Calculations on Mg2SeS (P4/mmm) with r2SCAN meta-GGA yield a volume per atom of 19.0 Å3/atom.

Calculations on BaZn (Pm-3m) with DFT (PBEsol) yield a volume per atom of 31.8 Å3/atom.

Calculations on CaZn5 (P6/mmm) with DFT (PBE) yield a volume per atom of 16.8 Å3/atom.

In experiments on TaN (P-6m2), the volume is 10.78 Å³/atom (diffraction). With MACE-MPA-0 (machine-learned potential), we obtain for θ-TaN (P-6m2) a volume per atom of 10.9 Å3/atom.

Experimentally, BN (F-43m) at ambient pressure has a volume of 5.91 Å³/atom (diffraction). Calculations on w-BN (P63mc) (at 2.5 GPa) with r2SCAN meta-GGA yield a volume per atom of 5.9 Å3/atom.

Measurements on MoP (P-6m2) find a volume of 14.35 Å³/atom (diffraction). Calculations on hexagonal MoP with DFT (PBE) yield a volume per atom of 14.6 Å3/atom.

As measured, YIr2 (Fd-3m) has a volume of 17.58 Å³/atom (diffraction). With MS2, we obtain for cubic Laves phase YIr2 a volume per atom of 17.6 Å3/atom.

With r2SCAN meta-GGA, we obtain for TiTaN2 (P-6m2) a volume per atom of 10.1 Å3/atom.

As measured, VRu (Pm-3m) has a volume of 13.50 Å³/atom (diffraction). With LAK, we obtain for B2 VRu a volume per atom of 13.8 Å3/atom.

When Y (P63/mmc) is measured, the volume is 33.79 Å³/atom (diffraction). Calculations on hcp Y (P63/mmc) with MEAM (force field) yield a volume per atom of 33.2 Å3/atom.

Calculations on TiW2N3 (P-6m2) with DFT (PBE) yield a volume per atom of 10.2 Å3/atom.

Experimentally, LiGaSe2 (Pna21) has a volume of 22.98 Å³/atom (diffraction). Calculations on chalcopyrite LiGaSe2 with DFT-LDA yield a volume per atom of 22.4 Å3/atom.

Calculations on BaSn5 (P6/mmm) with MACE-MPA-0 (machine-learned potential) yield a volume per atom of 32.2 Å3/atom.

Experiment gives ScS (Fm-3m) a volume of 17.23 Å³/atom (diffraction). With r2SCAN meta-GGA, we obtain for rock-salt ScS a volume per atom of 17.7 Å3/atom.

Experimentally, NbC (Fm-3m) at ambient pressure has a volume of 11.16 Å³/atom (diffraction). Calculations on rock-salt NbC (Fm-3m) (at 6 GPa) with RPBE yield a volume per atom of 11.2 Å3/atom.

As measured, HfN (Fm-3m) has a volume of 11.53 Å³/atom (diffraction). With r2SCAN meta-GGA, we obtain for rock-salt HfN (Fm-3m) a volume per atom of 11.6 Å3/atom.